Calculated properties

1. VTe2, two-dimensional (2D) nanosheet: HSE ionization potential 5.3 eV
2. TiKPCl (No. 160): DFT-LDA (remark: without LO-TO splitting) highest zone-center phonon 321 cm-1
3. BiSbSTe2 (No. 160): PET-MAD-S 1.6+D3(BJ) (machine-learned potential) bulk modulus 35 GPa
4. Cu3Se2Te (P3m1): RPBE computed band gap 0.0 eV
5. ordered Zr0.5Ti0.5Ge (No. 59), P = 3 GPa: r²SCAN density of states within about 0.2 eV of the Fermi level 0.345 states/eV per atom
6. ordered In0.25Ga0.75Te (No. 156): PBE+D3(BJ) (remark: doubtful: the gap is so narrow that the bands may be inverted) electron effective mass 0.35 m_e
7. rutile CoF2, keeping the MnF2 lattice: GGA-PBEsol bulk modulus 57 GPa [experimental value: unstrained CoF2 (P42/mnm): bulk modulus = 108.7 GPa]
8. AlGaIn6P8 (No. 6): PET-OMAD-S (machine-learned potential) volume 24 Å³/atom